## LaVO4 (Pban)
r2SCAN meta-GGA results
calculated density: 5.258 g/cc
average nearest-neighbor distance ⟨d_NN⟩: 1.862 Å
a-axis lattice constant: 5.781 Å
unit-cell edge length b: 5.782 Å
unit-cell parameter c: 4.797 Å
average nearest-neighbor distance at the 6-coordinate V site: 2.143 Å

## MgZnSn (P63/mmc)
optB88-vdW results
enthalpy of formation: -0.04 eV atom⁻¹

## CuAu-ordered GaAlN2 (P-4m2), +3.38% shear strain between [100] and [001]
MACE-MPA-0 (machine-learned potential) results
strain energy E_s: 6.274 meV per atom
shear stress: 5.377 GPa

## ordered Sc0.75Al0.25N (Pm-3m), at a pressure of 15 GPa
r2SCAN meta-GGA results
a-axis lattice constant: 4.333 Å
calculated density: 4.446 g/cc
average nearest-neighbor distance ⟨d_NN⟩: 2.167 Å
distance from scandium to the closest atom in its first coordination shell: 2.167 Å
maximum first-shell bond length around scandium: 2.167 Å
volumetric strain: -5.862 %

## Hf2MoSiC4 (P3m1)
PET-OMAD-S (machine-learned potential) results
arithmetic mean of the Voigt and Reuss shear moduli: 45.24 GPa
polycrystalline Young's modulus (Hill): 125.2 GPa
second-order elastic constant C11: 245.5 GPa
second-order elastic constant C12: 130.5 GPa
second-order elastic constant C13: 143.7 GPa
second-order elastic constant C33: 289.4 GPa

## ordered AlP0.6Sb0.4 (R3m), (10-10)-plane biaxial strain: -4.5%, cell clamped out of plane
DFT (PBEsol) results
lowest optical phonon frequency at Γ (imaginary shown as negative): 24.47 cm-1

## La2BiO2 (I4/mmm), -1.6% biaxial strain in the (001) plane
HSE06 hybrid DFT results
lowest optical phonon frequency at Γ (imaginary shown as negative): 59.48 cm-1

## SnPt2S2Se4 (C2)
r²SCAN+D3(BJ) results
enthalpy of formation: -0.49 eV atom⁻¹

## TaNbWMo (P4mm)
DFT (PBEsol) results
bulk resistivity at room temperature: 4.4 uOhm cm

## MgYSn2 (P4/mmm)
DFT (PBEsol) results
density of states within about 0.2 eV of the Fermi energy: 0.468 states/eV per atom
average v_F: 6.899 10⁵ m/s
arithmetic mean of the Voigt and Reuss shear moduli: 26.37 GPa
polycrystalline Young's modulus (Hill): 69.20 GPa
second-order elastic constant C11: 81.29 GPa
second-order elastic constant C12: 52.25 GPa

## SiO2 (C222_1)
DFT (PBEsol) results
lowest optical phonon frequency at Γ (imaginary shown as negative): 40.92 cm-1
⟨ε_∞⟩: 2.228
directionally averaged long-wavelength refractive index: 1.493
lab value: SiO2 (amorphous): electronic permittivity = 2.25; SiO2 (quartz, P3121): refractive index = 1.544 (optical frequencies)

## mohite (Cu2SnS3)
PET-MAD-S 1.6 (machine-learned potential) results
remark: without LO-TO splitting
maximum zone-center phonon frequency (no LO-TO splitting): 350 cm-1

## Cu2CdHfSe2Te2 (Fmm2), ε_biax = -0.5% in the (001) plane
DFT-LDA results
mean atomic volume: 25.2 Å³/atom

## hexagonal-diamond Ge (P63/mmc), +1.6% biaxial strain in the (0001) plane
PET-OMat-S (machine-learned potential) results
mean atomic volume: 24.7 Å³/atom
lab value: unstrained Ge (Fd-3m): volume = 22.64 Å³/atom (298 K, diffraction)

## PbBe3TeSSe2 (Cm)
DFT (PBEsol) results
Debye temperature derived from elastic moduli: 250.2 K

## MgH4O2I2 (C2/m)
r2SCAN meta-GGA results
remark: without LO-TO splitting
maximum zone-center phonon frequency (no LO-TO splitting): 3586 cm-1